Computed values

* Mo2W2PdPt7 (space group Pmm2), -0.75% biaxial strain in the (001) plane: DFT (PBEsol) near-Fermi-level density of states (DOS, window half-width ≈ 0.4 eV) 0.544 states/eV per atom, energy difference ΔE with respect to the unstrained lattice 3.352 meV per atom, direction-averaged in-plane stress σ<sub>ip</sub> (positive for tension) -4.810 GPa
* PdInF6 (space group P-1): SevenNet-0 (machine-learned potential) frequency of the lowest Γ-point optical mode (negative values denote imaginary frequencies) 98.25 cm^-1
* MnIr2Ge (space group Fm-3m): PBEsol+SOC near-Fermi-level density of states (DOS, window half-width ≈ 0.2 eV) 0.639 states/eV per atom, largest local magnetic moment (spin contribution) 3.576 μB, maximum absolute local orbital moment 0.061 μB
* Mo3S4 (space group R-3), -0.75% uniaxial strain along [1-100]: non-SCC DFTB+LJ (tight binding) energy difference ΔE with respect to the unstrained lattice 0.379 meV per atom, axial stress under uniaxial loading (tensile positive) -0.735 GPa
* Au<sub>7</sub>Cu<sub>2</sub>In<sub>2</sub> (space group Immm): DFT (r2SCAN) near-Fermi-level density of states (DOS, window half-width ≈ 0.4 eV) 0.301 states/eV per atom
* Mo2GaC MAX phase (space group P63/mmc), +1.5% uniaxial strain along [11-20], other dimensions held: r2SCAN+rVV10 near-Fermi-level density of states (DOS, window half-width ≈ 0.2 eV) 0.547 states/eV per atom
* LaIrFeB<sub>2</sub> (space group I-4m2): MACE-MPA-0 (machine-learned potential) enthalpy of formation -0.5 eV per atom
* Li4B4TeSSe6 (space group P1): hybrid DFT (HSE06) computed bandgap 2.7 eV
* RuIr3 (space group Pm-3m): DFT-LDA near-Fermi-level density of states (DOS, window half-width ≈ 0.2 eV) 0.941 states/eV per atom, avg. Fermi velocity v<sub>F</sub> 6.683 10⁵ m/s
* NaS (space group Cmce), +2.25% shear strain between [100] and [010]: vdW-DF-cx effective mass of electrons 0.64 m₀
* KIrSe<sub>2</sub> (space group R-3m): DFT (PBEsol) C13 36.55 GPa, C33 65.60 GPa, C44 29.40 GPa, Poisson's ratio ν<sub>H</sub> in the Hill approximation 0.266, longitudinal wave velocity of the polycrystalline aggregate 3.852 km s⁻¹, transverse wave speed c<sub>T</sub> in a polycrystalline solid 2.176 km s⁻¹
* Ta2W3Mo2 (space group R-3m), -2% biaxial strain in the (0001) plane: DFT (r2SCAN) strain along the (0001) plane normal 2.470 %
* La<sub>3</sub>AgO<sub>6</sub> (space group P2/m): SevenNet-0+D3(BJ) (machine-learned potential) (remark: without LO-TO splitting) highest Γ-point phonon frequency 519 cm^-1
* arsenic (As) (space group Pm-3m): PET-OMAD-S (machine-learned potential) volume per atom 20 Å3/atom; vs observed: As (R-3m): volume = 21.30 Å³/atom (4 K, diffraction)
* Ca<sub>2</sub>CoNi<sub>3</sub> (space group C2/m), +1.2% uniaxial strain along [010]: HSE12 net spin moment 0.1 μB/atom
* PtNi3 (space group I4/mmm), spins ferromagnetic: LDA (VWN) near-Fermi-level density of states (DOS, window half-width ≈ 0.4 eV) 1.576 states/eV per atom, spin polarisation in the vicinity of the Fermi level -46.17 %, largest local magnetic moment (spin contribution) 0.667 μB
* ZnSbP (space group R3m): DFT-LDA (remark: doubtful: it includes the strain energy of another functional's geometry) enthalpy of formation 0.2 eV per atom
* YAuO<sub>2</sub> (space group P6<sub>3</sub>/mmc), -3% uniaxial strain along [11-20]: AM05 harmonic mean of the directional hole effective masses 0.708 m₀
* Cs<sub>3</sub>H<sub>2</sub>F (space group P-3m1): PBEsol+D3 frequency of the lowest Γ-point optical mode (negative values denote imaginary frequencies) 36.45 cm^-1
* Cu<sub>2</sub>SrSe<sub>2</sub> (space group P-3m1): DFT (r2SCAN) (remark: without LO-TO splitting) highest Γ-point phonon frequency 187 cm^-1
* ReNiZn4Cd2 (space group P4/mmm): MACE-MPA-0 (machine-learned potential) shear modulus (VRH average) 40.79 GPa, VRH-averaged elastic modulus E 109.5 GPa, C11 182.6 GPa, C12 71.47 GPa, C13 104.4 GPa, C33 123.0 GPa
* AgCu<sub>2</sub>AsSe<sub>3</sub>S (space group Cm): MACE-MPA-0 (machine-learned potential) volume per atom 23 Å3/atom
* Co<sub>4</sub>FePtNi<sub>12</sub> (space group P-1), +2% uniaxial strain along [100]: EAM (force field) energy difference ΔE with respect to the unstrained lattice 2.733 meV per atom, axial stress under uniaxial loading (tensile positive) 3.939 GPa
* C7H11NO5 (space group P-1), +2% uniaxial strain along [010], other dimensions held: HSE06+D3(BJ) computed bandgap 3.9 eV
* LiAlSiGeO<sub>6</sub> (space group P2), +0.5% biaxial strain in the (010) plane: DFT (PBEsol) volume per atom 14 Å3/atom
* TiPtS<sub>2</sub>Se<sub>2</sub> (space group P-3m1), -1.5% biaxial strain in the (11-20) plane: BEEF-vdW energy difference ΔE with respect to the unstrained lattice 1.977 meV per atom, direction-averaged in-plane stress σ<sub>ip</sub> (positive for tension) -0.832 GPa
* Ca<sub>3</sub>NiTiO<sub>6</sub> (space group R-3c): MACE-MPA-0 (machine-learned potential) volume per atom 12 Å3/atom
* Mg<sub>3</sub>TiRh<sub>4</sub> (space group P4/mmm): DFT (r2SCAN) enthalpy of formation -0.7 eV per atom
* BaSrO<sub>4</sub> (space group C2/m), at 12 GPa: hybrid DFT (HSE06) computed bandgap 4.1 eV
* MnCu<sub>4</sub>ZnGaSn (space group P4/mmm): WC near-Fermi-level density of states (DOS, window half-width ≈ 0.2 eV) 0.316 states/eV per atom, spin polarisation in the vicinity of the Fermi level -22.68 %, largest local magnetic moment (spin contribution) 3.458 μB
* Fe<sub>2</sub>Ru<sub>9</sub>Au (space group P4/mmm): SCAN (remark: doubtful) net spin moment 0.1 μB/atom
* GdWO4 (space group Cmmm): DFT (PBEsol) volume per atom 13 Å3/atom